* Nb2TaCN2 in P3m1: PET-MAD-S 1.6 (machine-learned potential) elastic constant C44 157.5 GPa, polycrystalline Poisson's ratio ν (Hill average) 0.215, longitudinal wave speed cL in a polycrystal 7.096 km/s, S-wave velocity of the polycrystalline material 4.273 km/s, Debye temperature from elastic wave velocities 630.4 K
* wurtzite AlN in P63mc, at 20 GPa: PET-OMAD-S+D3(BJ) (machine-learned potential) volume per atom 9.5 Å3/atom [experimental value: AlN (P63mc) at ambient pressure: volume 10.43 Å³/atom (diffraction)]
* TiRuCN in P3m1: GGA-PBEsol volume per atom 9.8 Å3/atom
* HfTa3C4 in P4/mmm: r²SCAN density of states N(E) averaged over approximately EF ± 0.2 eV 0.295 states/eV per atom, shear modulus (VRH average) 219.8 GPa, Young's modulus (Voigt–Reuss–Hill average) 534.1 GPa, elastic constant C11 589.2 GPa, elastic constant C12 206.9 GPa, elastic constant C13 142.0 GPa
* SnIn2 in Fm-3m: PET-OMAD-S (machine-learned potential) ΔEf 0.06 eV/atom
* antiperovskite Sc3InC in Pm-3m, on the lattice of Sc3AlC: LDA density of states N(E) averaged over approximately EF ± 0.2 eV 0.153 states/eV per atom
* CdZnSe2 in R3m: PET-OMAD-S (machine-learned potential) volume per atom 25.2 Å3/atom
* rutile germania in P42/mnm, +0.5% biaxial strain parallel to (001): rigid-ion Morse (force field) volume per atom 9.5 Å3/atom [experimental value: unstrained GeO2 (P42/mnm): volume 9.21 Å³/atom (diffraction)]
* α-boron suboxide, -3% biaxial strain parallel to (0001): LAK energy relative to the unstrained structure 32.96 meV/atom, average in-plane stress (tensile positive) -24.57 GPa
* NaCl-type yttrium monoselenide: GGA-PBEsol density of states N(E) averaged over approximately EF ± 0.2 eV 0.490 states/eV per atom, Fermi velocity averaged over the Fermi surface 8.539 10⁵ m/s, unscreened plasma energy averaged over polarisation directions 6.534 eV, orientationally averaged ρλ figure of merit 10.39 10⁻¹⁶ Ω m²
* carbon (C) in Fd-3m, external pressure of 12 GPa: SCC-DFTB (tight binding) volume per atom 5.5 Å3/atom [experimental value: C (Fd-3m) at ambient pressure: volume 5.67 Å³/atom (293 K, diffraction)]
* InAlN2 in P3m1, -0.8% biaxial strain parallel to (0001): GW (G₀W₀@PBE) computed band-gap energy 1.85 eV [experimental value: Al0.5In0.5N (alloy, wurtzite, P63mc): optical gap 2.56 eV (film, sputtered on sapphire, degenerate n-type 10^20-10^21 cm-3, Burstein-Moss shifted)]
* L21 YAg2In: LDA minimum optical phonon frequency ω_min at the Γ point (imaginary modes negative) 94.79 cm⁻¹
* L10 NiCu in P4/mmm: r²SCAN (remark: doubtful) density of states N(E) averaged over approximately EF ± 0.2 eV 1.030 states/eV per atom
* Mo2CSi in Pmm2: GGA-PBEsol ΔEf -0.07 eV/atom
* delafossite CuScO2 in R-3m: GGA-PBEsol volume per atom 12.5 Å3/atom [experimental value: volume 12.75 Å³/atom (diffraction)]